CuRhF₆ (space group P3̄1c, trigonal) was studied in PBEsol, where its largest spin moment on one atom equals 0.740 μB.
Ba2MgUO6 (space group Fm-3m) (+3% biaxial strain in the (111) plane, other dimensions held) was studied in r2SCAN (remark: without LO-TO splitting), where its highest zone-center phonon equals 709 cm-1. Experiment gives unstrained Ba2MgUO6 (Fm-3m) a highest zone-centre phonon of 753 cm⁻¹ (powder, Raman).
Ti₃Sn (space group Pm3̄m, cubic) (lattice fixed to that of Sc₃Sn) was studied in PET-OMat-S (machine-learned potential), where its bulk modulus equals 24 GPa.
Within LDA, CsNa2P (space group R-3m) (remark: doubtful: it includes the strain energy of another functional's geometry) is found to have a formation energy of -0.30 eV/atom.
Ba₂AuCuAs₂ (space group P6̄m2, hexagonal) (under 6 GPa) was studied in r2SCAN, where its change in volume equals -8.434 %.
CrCo₇ (space group P6̄m2, hexagonal) was studied in MEAM (force field), where its bulk modulus equals 201 GPa.
Within vdW-DF-C09, CdH₂ (space group Pbcn, orthorhombic) is found to have a hole mass (harmonic mean over directions) of 0.415 m_e, a shear modulus (Hill average) of 20.57 GPa, a Young's modulus (Hill average) of 55.16 GPa, a Poisson's ratio (Hill average) of 0.341, a longitudinal speed of sound in a polycrystal of 3.892 km/s and a transverse speed of sound in a polycrystal of 1.913 km/s.
Nb₂Mn (space group I4/mmm, tetragonal) was studied in PBEsol, where its theoretical band gap equals 0.00 eV.